- IrNi2Ge4 (iridium nickel germanide) (#166): PET-OMat-S (machine-learned potential) Voigt–Reuss–Hill shear modulus 51.11 GPa, polycrystalline Young's modulus (Hill) 135.7 GPa, C11 182.7 GPa, C12 125.5 GPa, C13 74.28 GPa, C33 268.4 GPa
- In5AlP5Sb (#156), +2% axial strain along [1-100] at fixed cross-section: vdW-DF2 ΔE vs. the undeformed cell 2.862 meV per atom, tension-positive uniaxial stress 1.583 GPa
- hcp Ni, +3% axial strain along [0001] at fixed cross-section: r2SCAN-L magnetization M 0.66 μ_B/atom [lab value: unstrained Ni (Fm-3m): saturation moment per atom = 0.6043 μB]
- La4Ti3O12 (lanthanum titanium oxide) (#148), +0.8% (0001) biaxial strain: evGW@r2SCAN computed lowest direct bandgap 5.563 eV [lab value: La4Ti3O12 (R-3): optical gap = 3.9 eV (at an unstated temperature, from a diffuse-reflectance Tauc plot, on a powder)]
- Mn5Fe2Co7 intermetallic (#123): DFT-PBEsol magnetization M 2.10 μ_B/atom
- PtCu2 intermetallic (#164): DFT (r2SCAN) E_f -0.12 eV/atom
- AgSbS16F6 (#15), at a pressure of 1 GPa: rVV10 computed E_gap 2.21 eV
- CSe2 (#64), at a pressure of 1 GPa: DFT (LDA) enthalpy relative to the R-3c phase -17.44 meV per atom
- ScPtNiGa intermetallic (#186): DFT (r2SCAN) E_f -0.87 eV/atom
- WPtNi2Al4 intermetallic (#160), +2.25% axial strain along [11-20] at fixed cross-section: r2SCAN+rVV10 near-Fermi-level density of states (DOS, window half-width ≈ 0.2 eV) 0.532 states/eV per atom, ΔE vs. the undeformed cell 6.060 meV per atom, tension-positive uniaxial stress 6.330 GPa
- NiLi2Mn2O6 (nickel lithium manganese oxide) (#146): PET-OMat-S+D3(BJ) (machine-learned potential) cell volume per atom 9.5 Å³ per atom [lab value: NiLi2Mn2O6 (Cmce): volume = 9.74 Å³/atom (diffraction)]
- cubic Ag3PO4, +1.6% axial strain along [001] at fixed cross-section: hybrid DFT (HSE06) mean nearest-neighbour distance 1.867 Å, distance from oxygen to the closest atom in its first coordination shell 1.547 Å, longest O bond length in the first coordination shell 1.547 Å
- Ga2In4As3Sb3 (P3m1): DFT-PBEsol C44 21.62 GPa, Poisson's ratio (Hill) 0.285, empirically predicted hardness HV 3.761 GPa, aggregate compressional wave velocity VP 3.854 km/s, polycrystalline shear wave velocity 2.114 km/s, elastic-constant Debye temperature TD 227.1 K
- Bi2AlS4I (#12): PET-MAD-S 1.6 (machine-learned potential) E_f -0.73 eV/atom
- Zr4Co3NiSi4 (zirconium cobalt nickel silicide) (#121), +1% (001) biaxial strain: PBEsol+DMFT max. long-lived d moment (PM state) 0.377 μ_B, largest instantaneous d-shell magnetic moment 1.422 μ_B, quasi-particle mass in units of the bare band mass 1.254
- Mg5ZrTa3 intermetallic (#5): hybrid DFT (HSE06) computed E_gap 0.00 eV
- Li2VF6 (P-31m): mTASK magnetization M 0.11 μ_B/atom
- RbMgBiCl6 (rubidium magnesium bismuth chloride) (#149): hybrid DFT (HSE06) cell volume per atom 32.8 Å³ per atom
- RbCuC2 (P4/mmm): DFT-PBEsol median of the optical transition energies 4.126 eV
- Ru2CoNiAl4 intermetallic (#99): hybrid DFT (HSE06) E_f -0.73 eV/atom
- MgPt2Ni intermetallic (#123), magnetic ordering: ferromagnetic: PBEsol+SOC near-Fermi-level density of states (DOS, window half-width ≈ 0.4 eV) 0.957 states/eV per atom, max. atomic spin moment ms 0.360 μ_B, max. abs. orbital moment on a single atom 0.017 μ_B
- Pt3PdNi4 (P4mm): HLE17 near-Fermi-level density of states (DOS, window half-width ≈ 0.2 eV) 0.945 states/eV per atom, spin polarization near EF -69.57 %, max. atomic spin moment ms 0.828 μ_B
- La2Pd3PtAgGa3 (#8), -2% (001) biaxial strain: DFT (r2SCAN) (remark: doubtful: it relaxed to a cell whose proportions differ from the given one's by over 8%) cell volume per atom 19.8 Å³ per atom
- YLuFe2In4 intermetallic (#38): DFT (r2SCAN) near-Fermi-level density of states (DOS, window half-width ≈ 0.2 eV) 0.510 states/eV per atom, spin polarization near EF -38.77 %, max. atomic spin moment ms 2.729 μ_B
- BaLi2Ga intermetallic (#166): PET-OMAD-S (machine-learned potential) B0 21 GPa
- Mg3P2 (magnesium phosphide) (#12): hybrid DFT (HSE06) cell volume per atom 19.9 Å³ per atom [lab value: Mg3P2 (Pn-3m): volume = 20.75 Å³/atom (diffraction)]
- Rb2NaAuH6 (rubidium sodium gold hydride) (#139): TPSSh computed lowest direct bandgap 3.082 eV
- InGaPSb (#17): optPBE-vdW Voigt–Reuss–Hill shear modulus 26.98 GPa, polycrystalline Young's modulus (Hill) 68.26 GPa, Poisson's ratio (Hill) 0.265, empirically predicted hardness HV 4.073 GPa, aggregate compressional wave velocity VP 4.143 km/s, polycrystalline shear wave velocity 2.342 km/s
- Nb2Co2GeTi (Pmc21): MACE-MPA-0 (machine-learned potential) B0 182 GPa
- Nb5Se4 (niobium selenide) (#87): DFT (r2SCAN) cell volume per atom 18.9 Å³ per atom
- CuAg3Hg2Si2S8 (P1), at 0.5 GPa: AM05 computed lowest direct bandgap 0.806 eV
- Zn6Hg2S6TeSe (#44): Stillinger-Weber (force field) cell volume per atom 22.6 Å³ per atom